Computed values

- CdCsTe3Tm in Cmcm: r2SCANh (remark: 4f levels left out) calculated smallest direct band-gap energy Eg,dir 2.45 eV [lab value: band gap 2.01 eV (orthorhombic)]
- manganese distannide in I4/mcm: DFT-r2SCAN Mn spin magnetic moment ms 3.71 μ_B [lab value: ordered moment 2.33 μB (tetragonal, for Mn, 4.2 K)]
- chalcopyrite-type zinc germanium phosphide: DFT-PBEsol length of lattice vector c 10.701 Å [lab value: a = 5.465, c = 10.771 Å (chalcopyrite)]
- cobalt diphosphide in P21/c, geometry optimized with r2SCAN: PBEsol-1/2 calculated smallest direct band-gap energy Eg,dir 0.74 eV [lab value: band gap 0.34 eV (powder, temperature dependence of resistivity)]
- Pb in Fm-3m: vdW-DF3-opt2 average volume per atom 31.0 A^3/atom [lab value: volume 30.33 Å³/atom (diffraction)]
- Hg3Te4Tl2 in C2/c: vdW-DF-cx cell length a 12.550 Å, b 7.484 Å, length of lattice vector c 13.526 Å, β 117.71 degrees
- rock-salt strontium oxide in Fm-3m: r2SCAN+D3 total (electronic + ionic) dielectric constant 16.4 [lab value: static permittivity 13.3 (cubic)]
- orthorhombic palladium disulfide: BEEF-vdW cell length a 5.536 Å, b 5.627 Å, length of lattice vector c 8.262 Å [lab value: a = 5.46, b = 5.541, c = 7.531 Å (powder, on the paper's own axes)]
- perovskite barium zirconium sulfide: DFT-PBE ion-clamped dielectric constant 9.49
- Pb3Bi(PO4)3 in Cc: PBE0 cell length a 10.492 Å, b 14.808 Å, length of lattice vector c 9.069 Å, β 125.27 degrees
- cubic pyrochlore Cd2O7Re2: DFT (LDA) magnetization M 0.03 μB per atom
- zirconium trisulfide in P21/m: PBE0 calculated band gap 2.68 eV [lab value: optical gap 2.2 eV (ZrSe3 type, optical absorption)]
- kieserite-type FeSO4·H2O: DFT-PBE Fe spin magnetic moment ms 3.35 μ_B
- Cr3Ir in Pm-3n: HSEsol Cr spin magnetic moment ms 2.90 μ_B
- strontium peroxide in I4/mmm: BLYP formation energy -1.97 eV per atom [lab value: formation enthalpy -156.4 kcal/mol (single crystal, 298 K)]
- alpha-samarium: r2SCAN+rVV10 cell length a 3.651 Å, length of lattice vector c 26.235 Å [lab value: a = 3.621, c = 26.25 Å (9R, hexagonal axes)]